| formula | symmetry | case | experiment | theory | remark | result |
|---|---|---|---|---|---|---|
| double perovskite Cs₂NaFeCl₆ | Fm3̄m | - | volume = 27.64 Å³/atom (300 K, diffraction) | r2SCAN+rVV10 | - | average volume per atom 27.0 Å3/atom |
| Ho2NBr3 | C2/m | - | - | optB86b-vdW | 4f moments left out | magnetic moment per atom 0.00 μB/atom |
| B4 Nb1 W5 | Pmm2 | no spin | - | DFT-r2SCAN | - | average volume per atom 11.7 Å3/atom |
| Na2 Pt1 S3 | C2/m | - | - | HSEsol | - | average volume per atom 18.7 Å3/atom |
| Cl4 Mn1 Zn1 | Fdd2 | - | - | r2SCAN+U+rVV10 | - | formation energy from the elements -1.45 eV per atom |
| Cl2 Cr1 Cs1 I1 | I4/mcm | - | - | DFT-r2SCAN | - | magnetic moment per atom 0.80 μB/atom |
| K2 P2 Ti1 | P4̄m2 | - | - | DD-r2SCANH | - | DD-r2SCANH minimum direct gap minus fundamental gap 0.25 eV |
| Al1 Be1 H8 Nb1 | P4̄2m | - | - | DFT-r2SCAN | - | calculated bandgap 0.00 eV |
| As1 Cl1 F4 | Pmmn | - | - | rev-vdW-DF2 | - | average volume per atom 19.0 Å3/atom |
| Cs4PtCrSe4 | P21 | - | - | DFT-PBE | - | average volume per atom 34.9 Å3/atom |
| F1 Na1 | P6₃/mmc | - | F1 Na1 (Fm-3m): volume = 12.49 Å³/atom (341 K, diffraction) | DFT-HSE06 | - | average volume per atom 12.5 Å3/atom |
| Br2 Sn1 | C2/m | - | Br2 Sn1 (Pnma): formation enthalpy = -63.6 kcal/mol (single crystal, 298 K) | rVV10 | - | formation energy from the elements -0.81 eV per atom |
| K5 Na1 P2 | P3m1 | - | - | DFT-HSE06 | - | calculated smallest direct band-gap energy E_g,dir 0.92 eV |
| Al1 Na3 Ni2 O6 | C2/m | - | - | r2SCAN+U | - | calculated smallest direct band-gap energy E_g,dir 0.96 eV |
| LuAlO3 | Cmcm | - | - | DFT-r2SCAN | - | magnetic moment per atom 0.00 μB/atom |
| Mn2O3(OH) | Pmc21 | - | - | r2SCAN+U | - | K_0 112 GPa |